Calculated properties

Calculations on a copper atom occupying a platinum lattice site (Cu_Pt) in L12 Pt3Sn [Pm-3m, no. 221] (1 in 24) with r²SCAN yield a length of lattice vector a of 4.018 angstrom, a mean dopant–neighbour distance over the 12 closest atoms of 2.806 angstrom and a ΔV_atom/V_atom of -0.542 %.
With HSE, we obtain for the (110) face of β-PbO2 [P42/mnm, no. 136] (7.1 Å film) a computed direct band gap of 1.339 eV.
With EAM (force field), we obtain for tetragonal FeNi6 [I4/mmm, no. 139] a bulk modulus K of 212 GPa.
With GGA-PBEsol, we obtain for a scandium atom occupying a tantalum lattice site (Sc_Ta) in trigonal TaSi2 [P3112, no. 151] (1 in 9) a substitution energy E_sub of 0.06 eV.
Calculations on La2TeH4 [R-3m] with HSE yield a computed maximum bandgap in the neighbourhood of the Fermi energy of 2.567 eV and a computed ε(lowest unoccupied) − ε(highest occupied) of 2.567 eV.
With r²SCAN, we obtain for a lithium atom occupying a nickel lattice site (Li_Ni) in CrB-type NiB (1 in 12) a DOS within ~0.4 eV of EF of 0.303 states/eV per atom.
Calculations on the (100) face of tetragonal Ti2RhSi2 [P4/mbm, no. 127] (6.1 Å film) with r²SCAN+SOC yield a surface energy per unit area of 2.37 J/m².
With r²SCAN, we obtain for the (010) face of monoclinic Y4SnTe4 [C2/m, no. 12] (6.4 Å film) a computed E_gap of 0.00 eV.
Calculations on the (001) face of cubic LaFeF6 [Fm-3m, no. 225] (12.8 Å film) with HSE12 yield a maximum spin magnetic moment on a single atom of 4.416 μ_B.
Calculations on a (010) film of KCNS (about 13 Å thick, with Te for the outermost S) with HSE06@PBE yield a computed direct band gap of 4.626 eV.
Calculations on Fe3Sn [Pm-3m] with GGA-PBEsol yield an atomic volume of 13.3 Å^3/atom. In the lab, Fe3Sn (P63/mmc) shows a volume of 13.98 Å³/atom (diffraction).
Calculations on orthorhombic Pb3TeO4I2 [Amm2, no. 38] with r²SCAN+rVV10 yield a formation energy from the elements of -1.27 eV atom⁻¹.
Calculations on orthorhombic Pb3SrO4 [Cmmm, no. 65] with HSE yield an atomic volume of 17.6 Å^3/atom.
Calculations on tetragonal Nb2Pd [I4/mcm, no. 140] with GGA-PBEsol yield a formation energy from the elements of -0.09 eV atom⁻¹.
Calculations on trigonal Ti3Mo2Si3C8 [P3m1, no. 156] with GGA-PBEsol yield a DOS within ~0.4 eV of EF of 0.342 states/eV per atom.
Calculations on a vanadium atom occupying a titanium lattice site (site 3 of 4) in rhombohedral HfZr3Ti4N8 [R3m, no. 160] (25% V) with r²SCAN yield a DOS within ~0.4 eV of EF of 0.443 states/eV per atom.
With PET-OMat-S (machine-learned potential), we obtain for monoclinic Cd3ZnS4 [Cm, no. 8] an atomic volume of 24.6 Å^3/atom.
With LAK, we obtain for a neutral carbon interstitial (C_i) in monoclinic Si2C [P2/m, no. 10] (24-atom cell) a DOS within ~0.4 eV of EF of 0.131 states/eV per atom.
With r²SCAN, we obtain for MgTiCuIn [P4mm] a DOS within ~0.2 eV of EF of 0.707 states/eV per atom and a mean Fermi speed of 2.990 10⁵ m/s.
With r²SCAN, we obtain for tetragonal Pt4Pd5Zn4 [I4/m, no. 87] an atomic volume of 14.5 Å^3/atom.
Calculations on a tellurium atom occupying a selenium lattice site (Te_Se) in 1T-SnSe2 (1 in 18) with r²SCAN+D3(BJ) yield a substitution energy E_sub of 0.56 eV.
With DFT-LDA, we obtain for cubic CoZnSb [F-43m, no. 216] a DOS within ~0.4 eV of EF of 0.779 states/eV per atom.
With PET-MAD-S 1.6+D3(BJ) (machine-learned potential), we obtain for the (110) face of perite PbBiO2Cl (15.3 Å film) a surface energy per unit area of 0.59 J/m².
With DD-RSH-CAM, we obtain for a sulfur atom occupying an oxygen lattice site (S_O) in rhombohedral K3MoO3F3 [R3, no. 146] (1 in 12) a computed maximum bandgap in the neighbourhood of the Fermi energy of 6.201 eV and a computed ε(lowest unoccupied) − ε(highest occupied) of 6.201 eV.